First-principles data

crystal; space group; system; expt.; theory; remark; result
trigonal Cs₂Tl₂V₂O₇; P3m1; -; -; r2SCAN meta-GGA; -; "density ρ 5.60 g/cm3; energy relative to the most stable decomposition products 48 meV atom⁻¹; cohesive energy per atom 4.83 eV per atom"
tetragonal CsIClF; P4mm; -; -; r2SCAN meta-GGA; -; V/N 34.8 Å3/atom
Rb2LiSc(BO3)2; P-3m1; -; -; HSE06 hybrid DFT; -; "theoretical smallest valence-to-conduction band separation at the same k-point 5.82 eV; density ρ 3.79 g/cm3; energy relative to the most stable decomposition products 104 meV atom⁻¹"
rhombohedral SrBi₂Te₄; R3̄m; temperature: 300; -; Boltzmann equation in PET-MAD (on a structure that the potential relaxed and DFT didn't); -; phonon mean free path at 50% cumulative lattice thermal conductivity at 300 K (BTE, machine-learning potential) 31.9 nm
α-BiB₃O₆; C2; -; -; HSE06 with spin-orbit coupling; -; "difference between the minimum direct gap and the fundamental gap (HSE06+SOC) 0.14 eV; HSE06 VBM valley splitting 64 meV"
tetragonal Mg₃MoN₄; I4̄2m; -; -; G₀W₀@r²SCAN; -; "minimum direct G0W0 band gap (r2SCAN starting point) 4.27 eV; lowest direct bandgap relative to the fundamental bandgap (one-shot GW from r2SCAN) 0.16 eV"
tetragonal ZrNi₂P₂; I4/mmm; -; -; r²SCAN, for the best-conducting or the mean polarisation; above a zero of ε1 at 1.59 eV that is too damped to count; energy of the lowest-lying plasmon mode for the most conducting or the mean polarization 21.02 eV
CsAuSe; Cmcm; -; -; r2SCAN meta-GGA; -; "clamped-ion dielectric permittivity ε(∞) 4.28; lowest zone-centre optical mode frequency 13 cm-1; ω_max(Γ) with LO–TO splitting 235 cm-1; mean wavenumber of the polar vibrational modes 47 cm-1"
orthorhombic PtGeSe; Pca2₁; -; -; HSE06 hybrid DFT; -; net magnetization 0.00 μB per atom
hexagonal LiI₃; P6̄2c; -; -; r²SCAN+D4; -; E_f -0.61 eV per atom
tetragonal RbAsO₂; I4̄; -; RbAsO2 (Pbcm): volume = 19.13 Å³/atom (diffraction); DFT (PBEsol); -; V/N 20.9 Å3/atom
cubic RuSeS; P2₁3; -; -; r2SCAN meta-GGA; -; net magnetization 0.00 μB per atom
orthorhombic Fe₄ZnB₄; Immm; -; -; r²SCAN, quasi-harmonic to first order; -; "r²SCAN orientation-averaged coefficient of linear thermal expansion at 300 K 8.7 ×10⁻⁶ K⁻¹; linear thermal expansivity α averaged from 300 K to 1000 K using the r2SCAN meta-GGA 10.2 ×10⁻⁶ K⁻¹; mode-averaged Grüneisen parameter at 300 K calculated with the r²SCAN functional 1.53; (∂P/∂T)_V at 300 K (r2SCAN) 5.42 MPa/K"
tetragonal Mg₂SiTe₄; I4̄; -; -; r²SCAN+rVV10; -; "pressure dependence of the mean index of refraction d⟨n⟩/dP 41.59 10⁻³ per GPa; maximum stress-optic coefficient 21.9 per TPa; maximum acousto-optical figure of merit n⁶p²/(ρv³) for longitudinal sound waves 93.09 10⁻¹⁵ s³/kg; maximum Brillouin figure of merit n⁷p²/(ρv) 1834.2 10⁻⁹ m² s/kg"
orthorhombic Y₂GeSi₂; Immm; -; -; r2SCAN meta-GGA; -; E_f -0.74 eV per atom
cubic TiRh₂Be; Fm3̄m; -; -; r2SCAN meta-GGA; -; V/N 12.7 Å3/atom
cubic RaSr₃; Pm3̄m; -; -; isotropic Eliashberg theory in r²SCAN; -; Tc obtained from the isotropic Eliashberg equations with the r²SCAN functional 0.0 K
tetragonal Ta₄MoTe₂; I4/mmm; -; -; r²SCAN+rVV10, from the optical spectrum; -; Drude plasma energy ħω_p 2.83 eV
Cs2MnBr6; Fm-3m; -; -; r²SCAN+U+rVV10; -; "minimum VB1–VB2 splitting over states near the VBM 0.00 eV; smallest principal effective mass of holes 1.65 mₑ; largest principal effective mass of holes 1.65 mₑ; energy separation to the next band at the valence band maximum 0.00 eV"
tetragonal CaZnH₄; I4̄2m; -; -; HSE06 hybrid DFT; -; theoretical smallest valence-to-conduction band separation at the same k-point 5.09 eV
tetragonal NaAgS; P4/nmm; -; -; r2SCAN meta-GGA; -; V/N 19.7 Å3/atom
Y3CI3; P21/m; -; -; r²SCAN+rVV10; -; V/N 28.1 Å3/atom
trigonal GaGeP; P3m1; -; -; r2SCAN meta-GGA; -; E_f -0.33 eV per atom
orthorhombic Ba₂RhGe; Amm2; -; -; r2SCAN meta-GGA; -; V/N 31.7 Å3/atom